Computed values

A15 Mo3Ge was studied in r2SCAN meta-GGA, where its unit-cell parameter a equals 4.934 angstrom. When it is measured, a = 4.93 Å (cubic).
Within r2SCAN+rVV10, Al-substituted CaTiO3 perovskite (2 Al replacing Ti, 1 O vacancy, 8-f.u. cell) (lowest arrangement found, stress-free, space group P1, pseudocubic axes a ≤ b ≤ c) (remark: not checked against measurements) is found to have a unit cell parameter a of 3.769 angstrom, a unit-cell edge length b of 3.778 angstrom, a cell parameter along the c axis of 3.805 angstrom, a volume per formula unit of 54.17 Å³, an average inter-octahedral bond angle at the shared anions of 156.1 degrees and a maximum angular distortion of the unit cell from 90° of 0.4 degrees.
wurtzite AlN with La on 16.7% of the cation sites, with the dopants filling whole columns along c (stress-free, Al40La8N48 cell) was studied in DFT (PBEsol) (remark: not checked against measurements), where its a lattice parameter equals 3.247 angstrom and its unit-cell edge c equals 5.185 angstrom.
Within DFT-LDA, Sr4Ti3O10 in the Ruddlesden-Popper structure ((001) film clamped to the lattice of SrMoO3, space group Aea2, the ideal Ruddlesden-Popper cell's axes a ≤ b) (remark: not checked against measurements) is found to have a unit cell parameter a of 3.919 angstrom, a unit-cell edge length b of 3.919 angstrom, a cell parameter along the c axis of 27.390 angstrom, a volume per formula unit of 210.34 Å³ and an average inter-octahedral bond angle at the shared anions of 172.7 degrees.
tetragonal lutetium nickel borocarbide (LuNi2B2C) (I4/mmm) was studied in r2SCAN meta-GGA, where its unit-cell parameter a equals 3.439 angstrom and its unit-cell edge length c equals 10.549 angstrom. Measurements on LuNi2B2C (I4/mmm) find a = 3.464, c = 10.631 Å (diffraction).
h-BN-like GaN with 4.17% Gd substitution on the cation sublattice, layers constrained to be planar (stress-free, one quasi-random Ga46Gd2N48 cell) was studied in r2SCAN+rVV10 (remark: not checked against measurements), where its a lattice parameter equals 3.334 angstrom and its unit-cell edge c equals 4.717 angstrom.
wurtzite AlN doped with Si (6.25% of cation sites), charge-compensated by cation vacancies (2.08% of cation sites) ((0001) film at 0% biaxial strain, one quasi-random Al44Si3N48 cell) was studied in DFT-LDA (remark: not checked against measurements), where its a lattice parameter equals 3.080 angstrom and its unit-cell edge c equals 4.937 angstrom.
GaN (wurtzite), B content 6.25% of cation sites (stress-free, one quasi-random Ga45B3N48 cell) was studied in r2SCAN+rVV10 (remark: not checked against measurements), where its a lattice parameter equals 3.137 angstrom and its unit-cell edge c equals 5.114 angstrom.
CsCl-type CdLu (Pm-3m) was studied in DFT (PBEsol), where its unit-cell parameter a equals 3.608 angstrom. Measurements on it find a = 3.64 Å (CsCl type, 298 K).
tetragonal Pt8Ti (I4/mmm) was studied in DFT (PBEsol), where its unit-cell parameter a equals 8.3024 angstrom and its unit-cell edge length c equals 3.8902 angstrom. As measured, it has a = 8.312, c = 3.897 Å (diffraction).
Ti3O (P312) was studied in r2SCAN meta-GGA, where its unit-cell parameter a equals 5.131 angstrom and its unit-cell edge length c equals 14.222 angstrom. Experimentally, Ti3O (P312) has a = 5.142, c = 14.308 Å (cell quoted from ICSD entry 36055).
Within r2SCAN+rVV10, Mg-Ta co-doped h-BN-like AlN (33.3% Mg, 16.7% Ta of cation sites), constrained to be planar (stress-free, one quasi-random Al24Mg16Ta8N48 cell) (remark: not checked against measurements) is found to have an a lattice parameter of 3.448 angstrom and a unit-cell edge c of 4.237 angstrom.